Computed values

Calculations on the cesium carbide CsC₅ (C2/c) with r2SCAN+rVV10 yield a volume of 13.0 Å³ per atom. With r2SCAN+rVV10, we obtain for Mo₁₂O₄₇SeZr₆ (Cm) a volume of 15.7 Å³ per atom. Calculations on Pd₃Cu₂₁Ag₂Au₁₀ intermetallic (C2/m) with PBEsol yield a volume of 13.5 Å³ per atom. When LiAu3 (Pm-3m) is measured, the volume is 15.68 Å³/atom (diffraction). With r2SCAN, we obtain for LiAu₃ intermetallic (I4/mmm) a volume of 16.4 Å³ per atom. With r2SCAN, we obtain for the ruthenium iridium silicide Ru₁₅IrSi₁₆ (Fm-3m) a volume of 12.4 Å³ per atom. Calculations on the lanthanum rhodium gold silicide LaRhAuSi (Cmcm) with PBEsol yield a volume of 19.7 Å³ per atom. In experiments on Th3N4 (R-3m), the volume is 16.96 Å³/atom (diffraction). With r2SCAN, we obtain for the thorium nitride Th₃N₄ (I-43d) a volume of 15.9 Å³ per atom. Calculations on B₃₂ILi₆Na₂Ti₁₂ (R-3m) with r2SCAN yield a volume of 10.5 Å³ per atom. Calculations on Hf2TaGaC2 (P-3m1) with r2SCAN yield a volume of 14.3 Å³ per atom. With r2SCAN, we obtain for Bi₃GeMoO₁₂V (P2₁/m) a volume of 15.6 Å³ per atom. In experiments on BFe (Pnma), the volume is 8.23 Å³/atom (300 K, diffraction). Calculations on β-BFe (Pnma) with r2SCAN yield a volume of 8.1 Å³ per atom. With r2SCAN, we obtain for Sc2Ru3RhAl4 (P4mm) a volume of 14.9 Å³ per atom. Calculations on tetragonal double perovskite GaO₆SbSr₂ with HSEsol yield a volume of 11.8 Å³ per atom. With r2SCAN, we obtain for C₂₄Hf₂₀KSe₄Ta₆ (Pm) a volume of 13.7 Å³ per atom. With r2SCAN, we obtain for Nb₂Ni₅Cu intermetallic (Pmm2) a volume of 12.2 Å³ per atom. With r2SCAN, we obtain for the lanthanum ruthenium tin nitride LaRu₂SnN (Cmcm) a volume of 18.2 Å³ per atom. With r2SCAN, we obtain for Fe₂O₉Te₃ (P6₃/m) a volume of 15.3 Å³ per atom. With r2SCAN+rVV10, we obtain for Al₆BiLiO₃₂V₈ (R3) a volume of 12.1 Å³ per atom. Calculations on the sodium lithium bismuth selenide NaLiBi₂Se₄ (R3m) with r2SCAN+rVV10 yield a volume of 26.4 Å³ per atom. With r2SCAN+rVV10, we obtain for Na2SrTh2Mg4P4N2S (I4/mmm) a volume of 20.7 Å³ per atom. When RbLiO (Pnma) is measured, the volume is 17.11 Å³/atom (diffraction). With HSE06, we obtain for the rubidium lithium oxide RbLiO (P2₁/m) a volume of 18.0 Å³ per atom. With r2SCAN+rVV10, we obtain for the vanadium telluride V₇Te₁₀ (P-1) a volume of 24.6 Å³ per atom. Calculations on AsCs₂InTe (Pmna) with r2SCAN+rVV10 yield a volume of 42.3 Å³ per atom. With r2SCAN, we obtain for Sr2PdSe (I41/amd) a volume of 30.4 Å³ per atom.